{"formula": "Li3ClI2", "sg": "Imm2", "case": "-0.75% biaxial strain in the (001) plane", "xc": "AM05", "calculated band gap [eV]": 4.20}
{"formula": "chalcopyrite silver indium telluride", "case": "-1.6% isotropic strain within the (100) plane", "xc": "HSE06", "calculated band gap [eV]": 0.99, "expt.": "unstrained AgInTe2 (I-42d): band gap = 1.04 eV"}
{"formula": "Cs2Te5", "sg": "C2/m, No. 12", "xc": "DD-RSH-CAM", "calculated band gap [eV]": 1.19}
{"formula": "bismuth chromite", "sg": "R3c, No. 161", "xc": "DSH", "calculated band gap [eV]": 3.85, "expt.": "BiCrO3 (monoclinic distorted perovskite, C2/c): band gap = 1.4 eV (powder, soft X-ray emission and absorption)"}